Calculations on tetragonal MnNaK2Cl6 in #87 with SOGGA11 yield a maximum site-projected spin moment of 3.648 μB.
Calculations on Cr_Ti in lithium niobate-type TiMgO3 (1 in every 8 substituted) with r2SCAN (remark: doubtful: differences from other cells or methods may come from unequal k-meshes, smearings or other settings) yield a maximum site-projected spin moment of 1.724 μB.
Calculations on rhombohedral RhBaF6 in #166 with r2SCAN yield a maximum site-projected spin moment of 0.604 μB.
With r²SCAN+SOC, we obtain for rhombohedral AlCrGaInO6 in #146 a maximum site-projected spin moment of 2.841 μB and a largest magnitude of the atomic orbital moment μL of 0.025 μB.
Calculations on monoclinic CrCaF5 in #12 with MS2 yield a maximum site-projected spin moment of 2.800 μB.
With PBEsol, we obtain for H_O (site 3 of 4) in lanarkite-type MoPb2O5 (1 in every 20 substituted) (remark: doubtful: two programs disagree under PBEsol) a maximum site-projected spin moment of 0.304 μB.
With r2SCAN, we obtain for wolframite-type MoNiO4 a maximum site-projected spin moment of 1.638 μB. In the lab, MoNiO4 (C2/m) shows an ordered moment of 1.62 μB (for Ni, 1.5 K, neutron powder diffraction).
Calculations on neutral Nb_i in wolframite-type NbFeO4 (periodic cell with 24 atoms) with r2SCAN (remark: doubtful) yield a maximum site-projected spin moment of 3.712 μB.
With mBEEF, we obtain for monoclinic CoHgC4N4S4 in #5 a maximum site-projected spin moment of 2.597 μB.
With r²SCAN+D3(BJ), we obtain for the (100) surface of Na3VBr6 in C2 (10.1 Å film) a maximum site-projected spin moment of 2.017 μB.
With r²SCAN+rVV10, we obtain for tetragonal ReOCl4 in #79 a maximum site-projected spin moment of 0.384 μB.
With HSE06, we obtain for trigonal CrMgRbBr6(11-20) in #149 (13.3 Å slab) a maximum site-projected spin moment of 3.035 μB.
With PBEsol+SOC, we obtain for the (10-10) surface of Rb2LiCrBr6 in P-3m1 (6.3 Å film) a maximum site-projected spin moment of 2.917 μB and a largest magnitude of the atomic orbital moment μL of 0.021 μB.
With WC, we obtain for trigonal GaNiTlF6 in #149 a maximum site-projected spin moment of 1.693 μB.
With HSE06, we obtain for tetragonal MnK2Cl4Br2(101) in #139 (11.3 Å slab) a maximum site-projected spin moment of 3.331 μB.
Calculations on W_Si in cubic CaSiO3 perovskite in #221 (1 in every 8 substituted) with LDA (remark: doubtful: differences from other cells or methods may come from unequal k-meshes, smearings or other settings) yield a maximum site-projected spin moment of 1.427 μB.
Calculations on trigonal MnLaSbO6(11-20) in #149 (5.1 Å slab) with HSE06 yield a maximum site-projected spin moment of 2.529 μB.
With r2SCAN, we obtain for neutral F_i in monoclinic OsCs2O2F4 in #12 (periodic cell with 36 atoms) (remark: doubtful: differences from other cells or methods may come from unequal k-meshes, smearings or other settings) a maximum site-projected spin moment of 0.216 μB.
With r2SCAN, we obtain for rhombohedral ZnNi4O8 in #166 (remark: not the ground state) a maximum site-projected spin moment of 1.666 μB.
Calculations on neutral H_i in monoclinic Sn2Zn2NaK3 in #6 (periodic cell with 32 atoms) with HSE06 yield a maximum site-projected spin moment of 0.027 μB.
With HSE06, we obtain for Co_Cu in cubic Cu3AsS4 in #215 (1 in every 12 substituted) a maximum site-projected spin moment of 2.264 μB.
Calculations on cubic MnVRb2F6 in #225 with MN15-L (remark: doubtful) yield a maximum site-projected spin moment of 4.643 μB.
With r2SCAN, we obtain for Si substituting for O in rock-salt BaO in Fm-3m (3.7% Si) (remark: doubtful) a maximum site-projected spin moment of 1.075 μB.
Calculations on BaIrPtO6 in P312 with r2SCAN yield a maximum site-projected spin moment of 1.364 μB.
Calculations on a (010) film of TiVO4 (about 8 Å thick ({100} on the underlying tetragonal axes), with Se for the outermost O) with HSE03 yield a maximum site-projected spin moment of 0.841 μB.
With HSEsol, we obtain for V2Cr2GaSe8 in Imm2 a maximum site-projected spin moment of 3.116 μB.
Calculations on N_O in rhombohedral AcOH in #166 (1 in every 8 substituted) with r²SCAN+rVV10 (remark: doubtful: the run may have ended in a false, metastable or unconverged electronic or spin state) yield a maximum site-projected spin moment of 0.710 μB.
With vdW-DF2, we obtain for trigonal FeNaO6I in #149 a maximum site-projected spin moment of 1.624 μB.
Calculations on Nd2Sn2O7 in Fd-3m with PBEsol yield a maximum site-projected spin moment of 2.875 μB. Measurements on it find an ordered moment of 1.708 μB (pyrochlore, powder, for Nd, 0.06 K, quoted from earlier experiment).
With HSEsol, we obtain for MnAs2F12 in P-1 a maximum site-projected spin moment of 4.472 μB.
With r2SCAN, we obtain for orthorhombic VOF2 in #44 a maximum site-projected spin moment of 1.066 μB.
Calculations on rhombohedral VLa2MgO6(11-20) in #148 (8.3 Å slab) with HISS (remark: doubtful: the result may have an error that comes from the set-up or the analysis) yield a maximum site-projected spin moment of 0.820 μB.